Ga2Se2Te in R-3m, #166, +0.5% biaxial strain in the (0001) plane | LDA | lowest ω_opt(Γ) (< 0 if imaginary): -36.20 cm-1
YInS3 in Cmc21, on the lattice of ScInS3 | DD-r²SCANH | calculated minimum direct band gap: 3.308 eV
HfZr2TiO8 in Pm, #6 | HSE06 | calculated electronic band gap: 4.96 eV
CuF3 in P6322, -3% biaxial strain in the (10-10) plane | PBEsol+DMFT | calculated electronic band gap: 4.12 eV
Al5Sn in Cmmm, #65 | r2SCAN (remark: without LO-TO splitting) | maximum zone-center phonon frequency (no LO-TO splitting): 307 cm-1
Ti3WRu2 in P4/mmm, #123 | HISS | calculated electronic band gap: 0.00 eV
Cs2Ba2AsSb in P4mm | PET-OMAD-S (machine-learned potential) (remark: without LO-TO splitting) | maximum zone-center phonon frequency (no LO-TO splitting): 119 cm-1
LaNiZnGe2 in I-4m2 | HSE06 | calculated electronic band gap: 0.00 eV
MgO2 in Pa-3, #205, +1.5% uniaxial strain along [001] | WC (remark: without LO-TO splitting) | maximum zone-center phonon frequency (no LO-TO splitting): 887 cm-1
Zr8Fe3Ni in P422 | WC (remark: doubtful: it includes the strain energy of another functional's geometry) | ΔH_mix relative to Zr2Ni (I4/mcm) and Zr2Fe (I4/mcm): 6.736 meV atom⁻¹
Y2CuZnSb2O2 in P-4m2, #115 | r2SCAN | enthalpy of formation: -1.87 eV atom⁻¹
Sr2Mg2HfScAu4 in C222, #21 | HSE06 | enthalpy of formation: -0.49 eV atom⁻¹
FeRu2Al in R-3m, #166 | r2SCAN | enthalpy of formation: -0.39 eV atom⁻¹
K2SrI4 in C2/m, #12 | SCAN (remark: doubtful) | conduction-band effective mass: 0.38 m0
Y3LuO8 in Cm, #8 | PBEsol | mean atomic volume: 12.5 Å³/atom
KNaI2Cl4 in P-1 | r2SCAN | average bond length from Na to its 6 closest atoms: 2.872 Å
NbMoAs2 in P3m1, #156 | HSE06 | mean atomic volume: 16.5 Å³/atom
RbMgAuS2 in Cmme | r2SCAN | mean atomic volume: 25.8 Å³/atom
CsGaS2 in I4/mcm | PBEsol | mean atomic volume: 27.0 Å³/atom [expt.: CsGaS2 (C2/c): volume = 30.83 Å³/atom (diffraction)]
Ag2CuAl9 in P-3m1 | r²SCAN-L | calculated electronic band gap: 0.00 eV
WCu5 in P-62m, #189 | r²SCAN+SOC | enthalpy of formation: 0.29 eV atom⁻¹
ZrPt8 in I4/mmm | PET-OMat-S (machine-learned potential) | mean atomic volume: 16.0 Å³/atom
La3Zn2Sn in P4/mmm, #123 | PBEsol | enthalpy of formation: -0.44 eV atom⁻¹
Rb2TlCO3F in P21/m, #11 | PBEsol | enthalpy of formation: -1.77 eV atom⁻¹
ZrAg5 in P4/mmm, #123 | PET-OMat-S (machine-learned potential) | mean atomic volume: 18.6 Å³/atom
GdFe2 in F-43m, #216 | LDA (VWN) | DOS near E_F (about ±0.2 eV): 1.051 states/eV per atom | electron spin polarization in an energy window around E_F: -9.05 % | maximum atom-resolved spin moment: 7.125 Bohr magnetons
ZrAl3-type Pd3In in I4/mmm | PET-MAD-S 1.6 (machine-learned potential) (remark: without LO-TO splitting) | maximum zone-center phonon frequency (no LO-TO splitting): 196 cm-1
Al3PSb2 in P3m1, +1.6% uniaxial strain along [0001] | r2SCAN | lattice constant a: 4.189 Å | lattice parameter c: 20.99 Å | ρ: 3.700 g/cm³ | average distance from each atom to its closest neighbor: 2.528 Å | minimum distance from Sb to its nearest neighbors: 2.622 Å | distance from antimony to the furthest atom in its first coordination sphere: 2.693 Å
Mg3BN3 in P4/mmm, #123, -3% biaxial strain in the (001) plane | r2SCAN | lattice constant a: 2.985 Å | lattice parameter c: 7.935 Å | ρ: 2.954 g/cm³ | average distance from each atom to its closest neighbor: 1.748 Å | minimum distance from N to its nearest neighbors: 1.337 Å | distance from nitrogen to the furthest atom in its first coordination sphere: 2.110 Å [expt.: Mg3BN3 (hexagonal, Mg3BN3(I), low-pressure phase, P63/mmc): density = 2.4 g/cm³ (calculated from lattice parameters)]
In3AlSbAs3 in Pm, #6 | MACE-MPA-0 (machine-learned potential) | mean atomic volume: 29.4 Å³/atom
tetragonal PbTiO3 in P4mm | r2SCAN | lattice constant a: 3.842 Å | ρ: 7.599 g/cm³ | average distance from each atom to its closest neighbor: 1.982 Å | minimum distance from Pb to its nearest neighbors: 2.477 Å | distance from lead to the furthest atom in its first coordination sphere: 2.810 Å [expt.: a = 3.9, c = 4.142 Å (tetragonal perovskite, 298 K, X-ray powder diffraction), density = 7.94 g/cm³ (tetragonal, calculated from crystal structure)]
Cs2AcLaSe3S in Pm, #6 | PET-MAD-S 1.6 (machine-learned potential) | mean atomic volume: 36.1 Å³/atom